DFT results

Q: What does vdW-DF3-opt2 give for B2 ruthenium monoaluminide [Pm-3m]?
A: The a-axis lattice constant is 2.988 Å.
In the lab, it shows a = 2.992 Å (diffraction).